DFT results

Q: What does DFT-HSE06 give for rhombohedral Rb₁₂Sc₃In₁₁O₂₆ (R3)?
A: The theoretical band gap Eg is 2.77 eV.

Q: What does the study of a defect (r²SCAN, against HSE06's band edges, with one trapped carrier's self-interaction removed) give for a Zn dopant on a Ga site (Zn(Ga)) in hexagonal Ga₅O₇(OH) (P6₃mc)?
A: The energy of formation of the defect with the Fermi energy at the gap centre, in the growth limit that favours it is 0.71 eV.

Q: What does DFT-r2SCAN give for Co2NiAl3 (P-3m1)?
A: The ΔHf is -0.58 eV atom⁻¹.

Task: estimate the DFT-r2SCAN result for trigonal KBaScWO₆ (P3m1).
Answer: net magnetic moment μ 0.00 μB per atom

Task: estimate the DFT-HSE06 result for Li10Mg2O7 (C2/m).
Answer: theoretical smallest direct gap 5.85 eV, mass per unit volume 2.20 g/cm³ and formation energy with respect to competing phases 53 meV per atom

Q: What does r²SCAN+rVV10 give for trigonal Ca₄Zn₂As₂Te₃ (P-3m1)?
A: The theoretical band gap Eg is 0.65 eV.

Q: What does r²SCAN+rVV10 give for triclinic Zr₅TiMo₁₂O₄₇Se (P1)?
A: The ΔHf is -2.46 eV atom⁻¹.

Task: estimate the DFT-HSE06 result for monoclinic Ta₂O₅ (C2/m).
Answer: mean atomic volume 18.1 A^3/atom
Experiment gives Ta2O5 (Pmmm) a volume of 12.73 Å³/atom (diffraction).

Q: What does DFT-PBEsol give for BaSc6Te8 (P2/m)?
A: The net magnetic moment μ is 0.00 μB per atom.

Task: estimate the DFT-r2SCAN result for orthorhombic NiPtSi₂ (Pmc2₁).
Answer: net magnetic moment μ 0.00 μB per atom

Task: estimate the r²SCAN+rVV10 result for tetragonal Mg₁₉GeSe₆S₁₄ (I4/m).
Answer: mean atomic volume 18.4 A^3/atom

Task: estimate the DFT-r2SCAN result for a (110)-oriented orthorhombic Ca₅Pb₂O₈ surface (Immm).
Answer: surface formation energy 0.60 J/m²

Q: What does DFT-r2SCAN give for a (010)-oriented monoclinic GeSiB₅ surface (Cm)?
A: The surface formation energy is 2.37 J/m².

Q: What does r²SCAN+rVV10 give for rhombohedral Bi₂GeTe₄ (R-3m)?
A: The ΔHf is -0.20 eV atom⁻¹.
In the lab, Bi2GeTe4 (R-3m) shows a formation enthalpy of -114 kJ/mol.

Task: estimate the DFT-r2SCAN result for trigonal TiTaMo (P3m1).
Answer: mean atomic volume 16.7 A^3/atom

Task: estimate the DFT-r2SCAN result for rhombohedral In₄TiO₈ (R3).
Answer: net magnetic moment μ 0.00 μB per atom